Simulation summary

Within TASK, Hg3PbSe4 (space group Pmn21) is found to have a theoretical band-gap energy of 1.29 eV.

A neutral Na vacancy (site 5 of 5) in Na4NiTeO6 (space group P-1) (48-atom cell) was studied in SCAN+rVV10 (remark: doubtful), where its theoretical widest DOS gap near the Fermi level E_F equals 1.226 eV.

Within PBEsol+D3, a neutral vacancy on the In sublattice (VIn) (site 4 of 6) in In6P5Sb (space group P3m1) (periodic cell with 36 atoms) (remark: doubtful: the moment doesn't fit the electron count, so bands are partly filled on this k-mesh) is found to have a M_tot per cell of 1.975 μ_B and a maximum atom-resolved spin moment of 0.535 μ_B.

The (11-20) surface of In3Al2P3Sb2 (space group R3m) (6.3 Å film) was studied in PET-OMat-S+D3(BJ) (machine-learned potential), where its surface energy equals 0.70 J m-2.

Measurements on CuAu3 (Pm-3m) find a volume of 17.07 Å³/atom (diffraction). Within EAM (force field), CuAu3 (space group P63/mmc) is found to have an atomic volume of 15.3 Å³/atom.

SrAlNbO5 (space group C2/c) was studied in SevenNet-0 (machine-learned potential), where its ΔE_f equals -2.93 eV atom⁻¹.

Within HSE06, Al15In8GeP24 (space group R3) is found to have a unit cell dimension a of 13.70 Å and a lattice parameter c of 19.64 Å.

A (0001) film of EuHg3 (about 8 Å thick, with Cd for the outermost Eu) was studied in HSE06, where its theoretical band-gap energy equals 0.00 eV.

Within r²SCAN, a neutral H interstitial defect (H_i) in AuKRbSb (space group Ama2) (periodic cell with 32 atoms) is found to have a M_tot per cell of 1 μ_B and a maximum atom-resolved spin moment of 0.157 μ_B.

Zr4Hf4CN (space group C2/m) was studied in PET-OMAD-S (machine-learned potential), where its atomic volume equals 18.4 Å³/atom.

In the lab, Nb3B4 (Immm) shows a volume of 10.97 Å³/atom (diffraction). Within r²SCAN, Nb3B4 (space group Immm) is found to have an atomic volume of 10.5 Å³/atom.

NiLaSb2 (space group P4/nmm) was studied in TM, where its density of electronic states g(E) within roughly 0.4 eV on either side of the Fermi level equals 0.604 states/eV per atom.

Within DD-r2SCANH, Bi substituting for Ge in HfTi2GeO8 (space group Pmm2) (1 in 4) (remark: doubtful) is found to have a theoretical widest DOS gap near the Fermi level E_F of 1.577 eV.

Within r²SCAN, RhZnYGe2 (100) (space group I-4m2) (4.0 Å slab) is found to have a theoretical band-gap energy of 0.00 eV.

A (010) film of Zr2O (about 8 Å thick, with Ti for the outermost Zr) was studied in PBEsol+SOC, where its WF equals 3.54 eV.

Within rMS-RPBEl, CrCaNaH6 (space group F-43m) is found to have a maximum atom-resolved spin moment of 2.853 μ_B.